First-principles data

Crystal, Symmetry, System, Theory, Remark, Result, measured
CaBe5As4, "P-3m1, #164", -, GGA-PBEsol, doubtful: the cell is unstable against strain in DFT, elastic constant C11 155.7 GPa; elastic constant C12 61.30 GPa; elastic constant C13 31.43 GPa; elastic constant C33 186.2 GPa; elastic constant C44 -12.94 GPa, -
HfTi2InB, "P4/mmm, #123", -, HSE06, -, volume 17.1 A^3/atom, -
Nb4AsP3, C2, +1.5% biaxial strain in the (001) plane, r²SCAN, without LO-TO splitting, highest phonon wavenumber at q = 0 (without LO–TO splitting) 378 cm^-1, -
Si2S3O, "C2, #5", +3% biaxial strain in the (010) plane, r²SCAN, -, volume 21.6 A^3/atom, -
Ni5Al3, "Cmmm, #65", +1% biaxial strain in the (100) plane, r2SCAN+rVV10, -, "near-Fermi-level density of states (DOS, window half-width ≈ 0.2 eV) 0.493 states/eV per atom; strain energy 1.494 meV/atom; avg. in-plane stress (+ = tension) 1.666 GPa", -
YNb2B6, "P6/mmm, #191", -, PBEsol+DMFT, -, long-time d-shell moment in the paramagnet (maximum over sites) 0.011 μB; max. d-shell μ_inst 1.677 μB; quasiparticle mass enhancement 1.059, -
ZrTiN2, P-3m1, -, r²SCAN, -, phonon resistivity ρ_ph perpendicular to c at T = 300 K 41.37 μΩ·cm; c-axis electron-phonon resistivity at 300 K 12.46 μΩ·cm; total EPC strength λ 0.483; electron mean free path (EMFP) at 300 K 6.099 nm, -
ZrAgZn, "P-6m2, #187", -, HSE06, -, volume 18.0 A^3/atom, -
NaPd3B, "P6/mmm, #191", -, PET-OMAD-S (machine-learned potential), -, elastic constant C11 203.9 GPa; elastic constant C12 95.95 GPa; elastic constant C13 56.72 GPa; elastic constant C33 304.1 GPa; elastic constant C44 -16.81 GPa, -
LaRh2GaGe, "I4mm, #107", -, PET-OMAD-S (machine-learned potential), -, elastic constant C44 54.65 GPa; polycrystalline Poisson's ratio ν (Hill average) 0.312; polycrystalline longitudinal elastic wave velocity v_l 4.447 km s⁻¹; aggregate shear-wave velocity V_S 2.322 km s⁻¹; θ_D from elastic constants 293.8 K, -
Pb2MgSSe2, "Imm2, #44", -, r²SCAN, -, longest S–neighbour distance in the first coordination sphere 3.102 angstrom, -
CuGa2AsS2, "I-4m2, #119", "+2% uniaxial strain along [100], other dimensions held", PBEsol+D3(BJ), -, strain energy 3.318 meV/atom; uniaxial stress (tension positive) 2.805 GPa, -
TiAl3-type VPt3, -, +3% biaxial strain in the (100) plane, HSE06, -, theoretical bandgap energy 0.00 eV, -
Sc2S, "P4/nmm, #129", -, HSE03, -, volume 20.4 A^3/atom, -
NbIrIn, "P-62m, #189", -, GGA-PBEsol, without LO-TO splitting, highest phonon wavenumber at q = 0 (without LO–TO splitting) 235 cm^-1, -
PdAuSn2, "P-3m1, #164", -, MACE-MPA-0 (machine-learned potential), -, formation enthalpy -0.36 eV/atom, -
K2LiAlH6, Fm-3m, +1.6% biaxial strain in the (001) plane, r2SCAN+D3(BJ)-ATM, -, ε(0) 9.0, -
RbAgC2, P4/mmm, -, vdW-DF2, -, formation enthalpy -0.01 eV/atom, -
PbGe3, "R3m, #160", -, HISS, -, volume 26.5 A^3/atom, -
MoPd2Ir, "Cmcm, #63", -, GGA-PBEsol, -, polycrystalline longitudinal elastic wave velocity v_l 5.327 km s⁻¹; aggregate shear-wave velocity V_S 2.649 km s⁻¹; θ_D from elastic constants 363.2 K, -
Cu2Co2PtNi, "P4/mmm, #123", +0.5% biaxial strain in the (001) plane, r²SCAN, -, theoretical bandgap energy 0.00 eV, -
BaScAl, "I4/mmm, #139", -, PET-OMAD-S (machine-learned potential), -, formation enthalpy -0.12 eV/atom, -
LiLa2FeO6, "R-3, #148", -, PBEsol+U, not the ground state, theoretical bandgap energy 1.33 eV, -
aluminum nitride (AlN), "Fm-3m, #225", -1.2% biaxial strain in the (001) plane, HSE06, -, theoretical smallest valence-to-conduction band gap at the same k-point 7.390 eV, "AlN (F-43m): smallest direct gap = 5.93 eV (film, spectroscopic ellipsometry)"